Within r2SCAN+D3(BJ), LiCoCl3 (Cmc21) is found to have an E_form of -1.46 eV atom⁻¹.
molybdenum diselenide (R-3m, rhombohedral) was studied in rev-vdW-DF2, where its crystallographic density Dx equals 7.016 g/cm³, its mean NN distance equals 2.558 Å, its a-axis lattice constant equals 3.278 Å, its c lattice constant equals 38.74 Å and its mean Mo-site bond distance (CN = 6) equals 2.558 Å. Experimentally, MoSe2 (hexagonal, P63/mmc) has a density of 6.9806 g/cm³ (single crystal).
BiTaLi6O8 (Fmm2, orthorhombic) (-3% uniaxial strain along [010]) was studied in HSE06, where its calculated energy gap equals 3.95 eV.
Cr2SrKRbO8 (R3m, rhombohedral) (+1.5% biaxial strain in the (0001) plane) was studied in r²SCAN (remark: doubtful), where its directionally averaged hole effective mass (harmonic mean) equals 3.024 m₀.
Nb2CSb MAX phase (P63/mmc) was studied in OFR2, where its D(E) averaged from about 0.2 eV below to about 0.2 eV above EF equals 0.536 states/eV per atom.
SnMgP2O8 (C2/m, monoclinic) (+1% biaxial strain in the (010) plane, other dimensions held) was studied in PBEsol, where its strain energy per atom equals 0.742 meV/atom and its mean in-plane normal stress in the tension-positive convention equals 1.577 GPa.
Y5Ti3N8 (R-3m) was studied in HISS, where its D(E) averaged from about 0.4 eV below to about 0.4 eV above EF equals 0.213 states/eV per atom.
Ti2CaBaO6 (Pmm2, orthorhombic) (+2.4% biaxial strain in the (100) plane) was studied in HSE06, where its a-axis lattice constant equals 3.824 Å, its b lattice parameter equals 5.705 Å, its c lattice constant equals 5.766 Å, its crystallographic density Dx equals 4.873 g/cm³, its mean NN distance equals 1.995 Å and its shortest Ca–neighbor distance in the first coordination shell equals 2.359 Å.
GaCa2BaO4F (I4/mcm, tetragonal) was studied in SevenNet-l3i5+D3(BJ) (machine-learned potential), where its GH equals 59.30 GPa, its polycrystalline Young's modulus (Hill) equals 148.3 GPa, its single-crystal elastic constant C11 equals 169.7 GPa, its single-crystal elastic constant C12 equals 58.65 GPa, its single-crystal elastic constant C13 equals 54.99 GPa and its single-crystal elastic constant C33 equals 220.1 GPa.
Ti3B2O (C2/m, monoclinic) was studied in HSE12s, where its D(E) averaged from about 0.4 eV below to about 0.4 eV above EF equals 0.186 states/eV per atom.
KLiTlAs (R3m) was studied in PET-OMAD-S (machine-learned potential), where its E_form equals -0.40 eV atom⁻¹.
InAuCo (Imma, orthorhombic) was studied in PBEsol, where its degree of spin polarisation around EF equals -53.31 % and its max. atomic spin moment ms equals 1.031 μ_B.
Within GW (G₀W₀@HSE06), CH4N2Se (Pmc21) (on the lattice of CH4N2S) (remark: doubtful: a control may not isolate what it is meant to, or may not be quite as described) is found to have a calculated minimum direct band gap of 5.551 eV.
Within TM, FeCu3S4 (I-42m, tetragonal) (remark: doubtful: it includes the strain energy of another functional's geometry) is found to have an E_form of -0.21 eV atom⁻¹.
Within TASK, strontium lanthanum gallate (I4mm, tetragonal) (on the lattice of SrLaAlO4) is found to have a directionally averaged hole effective mass (harmonic mean) of 0.844 m₀.
Within PBEsol, Co4MnTi (F-43m, cubic) (+1.5% biaxial strain in the (001) plane) is found to have a calculated energy gap of 0.00 eV.
Within r²SCAN, AlZn3Sr2 (P-6m2, hexagonal) (+2% biaxial strain in the (11-20) plane, other dimensions held) is found to have a D(E) averaged from about 0.2 eV below to about 0.2 eV above EF of 0.606 states/eV per atom.
Within r²SCAN, NbHfCGe (P-3m1, trigonal) (+2.4% biaxial strain in the (11-20) plane) is found to have a volume per atom of 15.5 Å3/atom.
Within PBEsol, ZrPtSi (Pnma) (+1% uniaxial strain along [001]) is found to have a volume per atom of 16.1 Å3/atom. Experiment gives unstrained ZrPtSi (Pnma) a volume of 16.17 Å³/atom (295 K, diffraction).
Within PBEsol, Y4FeNi3 (I4/mmm) is found to have a single-crystal elastic constant C33 of 157.8 GPa, a single-crystal elastic constant C44 of 36.00 GPa, a Poisson's ratio (Hill) of 0.319, a vL (polycrystal) of 4.708 km s⁻¹, a S-wave velocity of the polycrystalline material of 2.426 km s⁻¹ and a θD^el of 307.1 K.
Within HSE06+D3, C26H18Se2 (P-1, triclinic) (remark: doubtful) is found to have a directionally averaged hole effective mass (harmonic mean) of 3.879 m₀.
SbSc3Se6 (P21/m) was studied in HSE06+D3(BJ), where its calculated minimum direct band gap equals 1.662 eV.
C13H16Ru (P-1, triclinic) (at 2 GPa) was studied in DD-RSH-CAM, where its calculated minimum direct band gap equals 5.488 eV.
Within rVV10, MnAt2 (C2/m) is found to have a volume per atom of 36.3 Å3/atom.